DFT results

Task: estimate the r2SCAN result for a neutral hafnium monovacancy in HfTaVC2 [R3m] (35-atom simulation cell).
Answer: D(E) averaged from about 0.4 eV below to about 0.4 eV above E_F 0.466 states/eV per atom

Task: estimate the PBEsol result for cubic CaSiO3 perovskite.
Answer: isotropic shear modulus μ (Hill approximation) 162.8 GPa, Hill Young's modulus E_H 395.6 GPa, elastic constant C11 378.2 GPa, elastic constant C12 158.1 GPa, elastic constant C44 211.6 GPa and Poisson's ratio ν_H in the Hill approximation 0.215

Q: What does PBEsol give for RaAs2O6 [P-31m]?
A: The lowest zone-centre optic mode frequency (negative when imaginary) is 81.42 cm^-1.

Q: What does HSE06 give for the (010) surface of Hf2Co4Ga3 [C2/m] (4.3 Å slab)?
A: The computed band-gap energy is 0.00 eV.

Q: What does r2SCAN give for Al substituting for Co in Mn2Fe5Co [I4/mmm] (1 in 4)?
A: The substitution energy is -0.44 eV.

Task: estimate the HSE06 result for the (10-10) surface of NaClF2 [R-3m] (5.4 Å slab).
Answer: electron affinity (EA) 3.72 eV

Task: estimate the WC result for a neutral Au vacancy in LiLa2AuO2Se2 [P-4m2] (32-atom cell, from the pure elements) (remark: doubtful: it includes the strain energy of another functional's geometry).
Answer: defect formation energy 0.32 eV

Task: estimate the HISS result for the (110) surface of BeO [F-43m] (13.4 Å slab).
Answer: computed band-gap energy 8.27 eV
In the lab, bulk BeO (wurtzite, P63mc) shows a band gap of 10.6 eV.

Q: What does BEEF-vdW give for Ca8Cu3Ni [Pm] (remark: doubtful: it includes the strain energy of another functional's geometry)?
A: The formation energy per atom is -0.12 eV/atom.

Task: estimate the PET-OMAD-S+D3(BJ) (machine-learned potential) result for a 2D sheet of HfSe2 [R-3m] (1L).
Answer: cleavage energy E_cl 0.64 J/m^2

Q: What does r2SCAN give for SnSi6 [C2/m]?
A: The computed max. energy gap near E_F is 0.312 eV and the computed highest occupied to lowest unoccupied eigenvalue gap is 0.312 eV.

Task: estimate the LDA result for a film, in (100) orientation, of SrMgAg (≈8-Å-thick layer with the outermost Ag substituted by Pt, indices in the ordered crystal's lattice basis) (remark: doubtful).
Answer: D(E) averaged from about 0.2 eV below to about 0.2 eV above E_F 0.628 states/eV per atom

Q: What does r²SCAN+rVV10 give for Ta2NiSi2 [C2/m]?
A: The D(E) averaged from about 0.4 eV below to about 0.4 eV above E_F is 0.260 states/eV per atom.

Q: What does HSE06 give for BaGe3Se4 [Pm]?
A: The computed max. energy gap near E_F is 1.055 eV and the computed highest occupied to lowest unoccupied eigenvalue gap is 1.055 eV.

Task: estimate the SCAN result for the (010) surface of LiMgInO3 [Imm2] (4.3 Å slab).
Answer: electron affinity (EA) 3.03 eV

Task: estimate the r2SCAN result for substitutional indium on the tin site in TlSn2Br5 [Fmmm] (1 out of 8).
Answer: total magnetic moment per cell 1 Bohr magnetons and maximum local spin moment 0.352 Bohr magnetons